{"formula": "sodium chromium nitride NaCrN2", "sg": "I-42d", "xc": "HSE", "calculated band gap [eV]": 0.0}
{"formula": "YbNi2 intermetallic", "sg": "Fd-3m", "xc": "r²SCAN", "energy of formation [eV per atom]": -0.3, "observed": "formation enthalpy = -96.01 kJ/mol (Knudsen effusion vapour pressures)"}
{"formula": "potassium lead oxide K4PbO4", "sg": "Cmcm", "xc": "r²SCAN", "mass that the first step gives off as O2 [%]": 3.7}
{"formula": "double perovskite Ca2INaO6", "xc": "GGA-PBE", "density [g/cm³]": 4.08, "energy above competing phases [meV/atom]": -155, "cohesive energy [eV/atom]": 4.27}
{"formula": "lithium beryllium aluminum oxide LiBe3AlO5", "sg": "P63mc", "xc": "r²SCAN", "net moment [μB per atom]": 0.0}
{"formula": "Be2Br2H3N", "sg": "C2", "xc": "HSE", "calculated least direct gap [eV]": 6.60}
{"formula": "RbSrPd4Tl2 intermetallic", "sg": "C2/c", "xc": "r²SCAN", "volume [Å³ per atom]": 26}
{"formula": "F3MoO", "sg": "I4mm", "xc": "r2SCAN+D4", "volume [Å³ per atom]": 13}
{"formula": "LiLuGe", "sg": "P63mc", "xc": "r²SCAN", "volume [Å³ per atom]": 19}
{"formula": "MgPd2Ga", "sg": "Fm-3m", "xc": "PBEsol, harmonic", "lowest optical phonon at Γ (negative if imaginary) by PBEsol [cm⁻¹]": 117, "highest phonon at Γ without the LO shift by PBEsol [cm⁻¹]": 287, "lowest phonon among the waves that double the cell (negative if imaginary) by PBEsol [cm⁻¹]": 65, "most imaginary phonon (negative, or 0 if there is none) by PBEsol [cm⁻¹]": 0, "top of the phonon spectrum by PBEsol [cm⁻¹]": 295, "mean phonon frequency by PBEsol [cm⁻¹]": 157}
{"formula": "carrollite (Co2CuS4)", "xc": "GGA-PBE", "bulk modulus [GPa]": 114}
{"formula": "rubidium telluride Rb2Te3", "sg": "Pnma", "xc": "r2SCAN+rVV10", "energy of formation [eV per atom]": -0.9}